Computed values

1. CoCrAs2 (space group Pmn2_1, orthorhombic), (100) slab, film 10.4 angstroms in thickness: HSE06 hybrid DFT calculated band gap 0.00 eV
2. BaPt2Zn4, (100)-oriented slab, around 8 Å in thickness, indices relative to the ordered structure's axes: HSE06 hybrid DFT calculated band gap 0.00 eV
3. tetragonal Ba2YTaO6, (100) slab, film 11.8 angstroms in thickness: DFT (PBEsol) calculated band gap 3.36 eV [experiment: bulk Ba2YTaO6 (Fm-3m): band gap = 4.6 eV (powder, diffuse reflectance)]
4. LuAu3, (100) film, about 7 Å thick: MVS calculated band gap 0.00 eV
5. Ta8Sn (space group I4/mmm, tetragonal), (110) slab, film 6.9 angstroms in thickness: HSE06 hybrid DFT calculated band gap 0.00 eV
6. TiIrGe (space group Pnma, orthorhombic): BEEF-vdW calculated band gap 0.00 eV [experiment: band gap = 0 eV (a metal, no gap)]
7. CdHg4S2Se3 (space group Imm2, orthorhombic): r2SCAN meta-GGA calculated band gap 0.00 eV
8. HfTaS2Se2 (space group Cm), sheet, 1 layer: rVV10 calculated band gap 0.00 eV
9. Sn6B3O9Br2Cl (space group R3, rhombohedral): HSE06 hybrid DFT calculated band gap 3.47 eV
10. MgRuRhSi (space group F-43m), (110) surface, 12.6 Å film: AM05 calculated band gap 0.00 eV
11. V4AlC2P (space group P-6m2): HSE06 hybrid DFT calculated band gap 0.00 eV
12. PbCdSn2Te4 (space group C2/m), (010) surface, 11.1 Å film: HSE06 hybrid DFT calculated band gap 0.63 eV
13. Mo5Al (space group C2/m, monoclinic): HSE06 hybrid DFT calculated band gap 0.00 eV
14. IrSb2 (space group P2_1/c, monoclinic), (001) slab, film 9.1 angstroms in thickness: r2SCAN meta-GGA calculated band gap 0.00 eV [experiment: bulk IrSb2 (P21/c): band gap = 0.98 eV (polycrystal, from high-temperature transport measurements)]
15. NbRh8 (space group I4/mmm, tetragonal): HSE06 hybrid DFT calculated band gap 0.00 eV
16. Mg2La3Au3Sn (space group Amm2), (010) surface, 13.1 Å film: HISS calculated band gap 0.00 eV
17. Fe4Si7Ge (space group Imm2, orthorhombic): HSE06 hybrid DFT calculated band gap 0.97 eV
18. NiF3, (11-20)-oriented slab, approximately 10 Å thick: HSE06 hybrid DFT calculated band gap 1.43 eV
19. MgAgCl3 (space group R-3, rhombohedral), (11-20) slab, film 6.5 angstroms in thickness: HSE06 hybrid DFT calculated band gap 4.66 eV
20. Al3In2P3Sb2 (space group Imm2): evGW0@r2SCAN calculated band gap 1.71 eV
21. Zn4In2AsPN8 (space group Pm, monoclinic): r2SCANh calculated band gap 2.40 eV
22. HfZr5AlSb2 (space group Amm2, orthorhombic): DFT (PBEsol) calculated band gap 0.00 eV
23. Zr2Ti3N5 (space group Immm, orthorhombic): HSE06 hybrid DFT calculated band gap 0.00 eV
24. SrPd3Ga (space group P4/nmm): DFT-LDA calculated band gap 0.00 eV
25. Rh2Cu5 (space group C2/c): HSE06 hybrid DFT calculated band gap 0.00 eV
26. BaYNO (space group Pca2_1, orthorhombic), (100) slab, film 10.7 angstroms in thickness: r2SCAN meta-GGA calculated band gap 1.45 eV
27. La3Pt2NiZnSn2 (space group Amm2, orthorhombic): vdW-DF2 calculated band gap 0.00 eV
28. CsSnF2Br (space group Cm, monoclinic), (010) slab, film 3.6 angstroms in thickness: HSE06 hybrid DFT calculated band gap 3.96 eV
29. Hf2CSn (space group R3m): HSE06 hybrid DFT calculated band gap 0.00 eV
30. WPd2 (space group Immm, orthorhombic): DFT (PBEsol) calculated band gap 0.00 eV
31. Al4Si (space group I4/m, tetragonal), (110) slab, film 13.2 angstroms in thickness: HSE06 hybrid DFT calculated band gap 0.00 eV
32. Sc4ZrCu5 (space group P4/mmm, tetragonal), (101) slab, film 12.6 angstroms in thickness: HISS calculated band gap 0.00 eV